Calculated properties

When helvine (Be₃Mn₄O₁₂SSi₃) is calculated with revPBE+D3 (remark: D3 may have made this false; in its own antiferromagnetic order), the magnetization M is 0.00 Bohr magnetons per atom.
When ClTl (space group Pm3̄m) is calculated with BEEF-vdW, the TO(Γ) frequency is 23.0 cm⁻¹. When ClTl (Pm-3m) is measured, the zone-centre TO phonon is 63.7 cm⁻¹ (CsCl type).
When chalcopyrite As₂CdSn is calculated with PBE0, the orientation-averaged shear modulus G is 27.7 GPa, the Young's modulus (isotropic average) is 71.4 GPa, the polycrystalline Poisson's ratio ν is 0.288, the single-crystal elastic constant C11 is 80.7 GPa, the single-crystal elastic constant C12 is 43.5 GPa and the single-crystal elastic constant C13 is 44.4 GPa. As measured, As2CdSn (I-42d) has a Young's modulus of 75.3 GPa.
When F₃In (space group R3̄c) is calculated with SCAN, the V/N is 14.5 A^3/atom. When it is measured, the volume is 15.19 Å³/atom (diffraction).